stillwellite-type CaBPO5: calculated and measured properties

Lattice constant a
- calculated, DFT-r2SCAN: 6.625 Å
- lab: 6.684 Å (trigonal)
- lab: 6.68 Å (trigonal)

Density
- calculated, DFT-r2SCAN: 3.153 g/cm³
- lab: 3.106 g/cm³ (hexagonal)
- lab: 3.15 g/cm³ (trigonal, X-ray density)

Volume
- calculated, mBEEF: 10.84 Å³/atom
- calculated, DFT (LDA): 10.25 Å³/atom
- calculated, DFT-r2SCAN: 10.65 Å³/atom
- calculated, MACE-MPA-0 (machine-learned potential): 11 Å³/atom
- calculated, DFT-PBEsol: 10.67 Å³/atom
- lab: 10.65 Å³/atom (diffraction)

Highest zone-center phonon (calculated without LO-TO splitting)
- calculated, MACE-MPA-0 (machine-learned potential): 1170 cm⁻¹
- lab: 1230 cm⁻¹ (powder, FTIR absorption)

Lattice constant c
- calculated, DFT-r2SCAN: 6.727 Å
- lab: 6.612 Å (trigonal)